compound	symmetry	case	functional	volume [Å³ per atom]	experimental value
MnCo	P-6m2, hexagonal	-	DFT (PBEsol)	10	-
V10CoNi	C2/m	-	BEEF-vdW	13	-
SrCaMgBiSb	Cmc21, orthorhombic	-	DFT (PBEsol)	31	-
Pb4SSe3	R3m	-	MACE-MPA-0 (machine-learned potential)	38	-
Ta5Ru	Cmmm, orthorhombic	-	PET-OMat-S (machine-learned potential)	17	-
Hf2TiTe6	P-3m1, trigonal	+1% biaxial strain in the (0001) plane	r2SCAN+D3(BJ)-ATM	30	-
AlSiS3	P-31m, trigonal	-	HSE06+D3	20	-
CaZnO2	P3121, trigonal	-	MACE-MPA-0 (machine-learned potential)	14	-
WC-type NbN	P-6m2	at 5 GPa	r2SCAN+rVV10	11	NbN (P-6m2) at ambient pressure: volume = 10.44 Å³/atom (diffraction)
ordered Ba2Si0.5Ge0.5S2Se2	Pm, monoclinic	+1.5% uniaxial strain along [010]	DFT (r2SCAN)	30	-
MgGaAlSeS2Te	P1	-	hybrid DFT (HSE06)	26	-
PtRh2Cu	Cmmm, orthorhombic	-	hybrid DFT (HSE06)	14	-
Pb2SBr2	R-3m, rhombohedral	-	rVV10	32	-
AgPS	Pnma, orthorhombic	-	DFT (PBEsol)	20	-
Zr2RhP	Amm2, orthorhombic	-	hybrid DFT (HSE06)	18	-
ordered Mg0.5Cd0.5S0.25Te0.75	Cm, monoclinic	-	WC	31	-